NaTa3O8 in Pmmn by SCAN (remark: doubtful) → hole effective mass m_h* harmonically averaged over directions 2.671 m₀
TiTaCo6 in P4/mmm, tetragonal by MACE-MPA-0 (machine-learned potential) → Hill-averaged shear modulus G_H 97.41 GPa, E_VRH 253.2 GPa, single-crystal elastic constant C11 298.3 GPa, single-crystal elastic constant C12 162.8 GPa, single-crystal elastic constant C13 178.3 GPa, single-crystal elastic constant C33 263.7 GPa
ruthenium aluminide in R-3m, rhombohedral by LDA → volume 13.5 Å³ per atom [measured: RuAl (Pm-3m): volume 13.39 Å³/atom (diffraction)]
WP2 in C2/m, -1.2% uniaxial strain along [001] by GGA-PBE → average DOS within approximately ±0.2 eV of the Fermi level 0.315 states/eV per atom, ΔE vs. the undeformed cell 2.045 meV per atom, σ (uniaxial, tension positive) -3.413 GPa
La2O3 in Ia-3, on the lattice of Gd2O3 by GGA-PBE → mean NN distance 2.293 Å, average nearest-neighbor distance at the 6-coordinate La site 2.338 Å
Fe4PtPdNi2 in Pmm2, orthorhombic, -1.5% biaxial strain in the (100) plane by GGA-PBEsol → volume 12.0 Å³ per atom
HfZr2Ti3N6 in Cm, monoclinic, +3% biaxial strain in the (001) plane by GGA-PBEsol → calculated energy band gap 0.00 eV
beta-quartz silica, -3% biaxial strain in the (0001) plane, other dimensions held by GGA-PBEsol → mean in-plane stress σ_∥ (positive = tensile) -8.774 GPa
FePtNi in P3m1, +0.8% biaxial strain in the (11-20) plane by GGA-PBEsol → calculated energy band gap 0.00 eV
Na2La2Si3O10 in I4/mmm by r²SCAN → lattice parameter a 3.527 Å, c-axis length 29.37 Å, density 5.162 g/cm³, mean NN distance 1.892 Å, shortest center-to-vertex distance in the Na coordination polyhedron 2.282 Å, longest Na–neighbour distance in the first coordination sphere 2.507 Å
phosphorus in Cmce, orthorhombic by r2SCAN+D3(BJ) (remark: doubtful: it relaxed to a cell whose proportions differ from the given one's by over 8%) → average DOS within approximately ±0.2 eV of the Fermi level 0.012 states/eV per atom
cubic PTO, started as Pm-3m by GGA-PBE → calculated smallest direct gap 1.649 eV
TaMnGa2 in Cmmm, orthorhombic by AM05 → net magnetic moment μ 0.66 μB/atom
Si7C4Ge3 in R3m, at 1.5 GPa by PBE+D2 → average DOS within approximately ±0.4 eV of the Fermi level 0.238 states/eV per atom
aluminum oxide in R3m, rhombohedral by LDA (remark: doubtful: it includes the strain energy of another functional's geometry) → ΔE_f -3.35 eV/atom [measured: Al2O3 (corundum, R-3c): formation enthalpy -1675.7 kJ/mol (298 K, internally consistent dataset, optimised value)]
rutile germania by GGA-PBEsol → calculated energy band gap 1.44 eV [measured: band gap 4.68 eV (rutile, 10 K, optical absorption)]